Simulation summary

We ran revPBE on a (110) slab of IrCo2Ni (Pmmm) (8.4 Å thick layer) (remark: not the ground state) and found that its density of electronic states g(E) within roughly 0.2 eV on either side of the Fermi level is 1.535 states/eV per atom, its DOS spin polarization near E_F is -42.37 % and its largest atomic spin magnetic moment is 1.797 μ_B.

We ran DFT (PBEsol) on NiCo2SiGe (P3m1) and found that its density of electronic states g(E) within roughly 0.2 eV on either side of the Fermi level is 0.792 states/eV per atom.

We ran DFT (PBEsol) on a (110) film of BN (about 8 Å thick, with In for the outermost B) and found that its density of electronic states g(E) within roughly 0.2 eV on either side of the Fermi level is 0.258 states/eV per atom.

When a (010)-oriented film of FeNiB2 (roughly 7 angstroms thick, using the ordered phase's crystallographic axes, outermost iron atoms replaced by cobalt) is calculated with r2SCAN meta-GGA, the density of electronic states g(E) within roughly 0.2 eV on either side of the Fermi level is 0.442 states/eV per atom, the DOS spin polarization near E_F is -16.77 % and the largest atomic spin magnetic moment is 1.481 μ_B.

When ε-Au3In is calculated with LDA (VWN), the density of electronic states g(E) within roughly 0.2 eV on either side of the Fermi level is 0.316 states/eV per atom.

We ran DFT (PBEsol) on the (10-10) surface of delta′-NbN (P63/mmc) (10.2 Å film) and found that its density of electronic states g(E) within roughly 0.2 eV on either side of the Fermi level is 0.502 states/eV per atom.

We ran DFT (PBEsol) on a (100) slab of ordered W0.5Mo0.5Si2 (C2/m) (3.9 Å thick layer) and found that its density of electronic states g(E) within roughly 0.2 eV on either side of the Fermi level is 1.176 states/eV per atom.

We ran PW91 on body-centered cubic strontium and found that its density of electronic states g(E) within roughly 0.2 eV on either side of the Fermi level is 1.147 states/eV per atom.

When a (100) slab of CrCoCu (Imm2) (6.2 Å thick layer) is calculated with optB88-vdW (remark: doubtful), the density of electronic states g(E) within roughly 0.2 eV on either side of the Fermi level is 1.112 states/eV per atom.

When CoNi3 (P63/mmc) is calculated with DFT-LDA, the density of electronic states g(E) within roughly 0.2 eV on either side of the Fermi level is 1.553 states/eV per atom, the DOS spin polarization near E_F is -77.78 % and the largest atomic spin magnetic moment is 1.626 μ_B. In experiments on CoNi3 (alloy, Fm-3m), the ordered moment is 1.9 μB (for Co, neutron diffuse scattering).

When the (11-20) surface of CaMgSi (P-6m2) (11.4 Å film) is calculated with vdW-DF-C09, the density of electronic states g(E) within roughly 0.2 eV on either side of the Fermi level is 0.545 states/eV per atom.

We ran revPBE on a (010) slab of Nb2V2CN3 (Cm) (4.6 Å thick layer) and found that its density of electronic states g(E) within roughly 0.2 eV on either side of the Fermi level is 0.612 states/eV per atom.

We ran DFT (PBE) on the (100) surface of eta2-AlCu (C2/m) (8.9 Å film) and found that its density of electronic states g(E) within roughly 0.2 eV on either side of the Fermi level is 0.360 states/eV per atom.

We ran DFT (PBE) on a (110) slab of VWSi4 (C2/m) (5.9 Å thick layer) and found that its density of electronic states g(E) within roughly 0.2 eV on either side of the Fermi level is 0.677 states/eV per atom.

When a (11-20) slab of MnHgTe2 (R3m) (6.8 Å thick layer) is calculated with DFT (PBE) (remark: not the ground state; doubtful), the density of electronic states g(E) within roughly 0.2 eV on either side of the Fermi level is 0.144 states/eV per atom and the DOS spin polarization near E_F is -40.41 %.

We ran DFT (PBEsol) on AgCu2Al3 (P2/m) and found that its density of electronic states g(E) within roughly 0.2 eV on either side of the Fermi level is 0.315 states/eV per atom.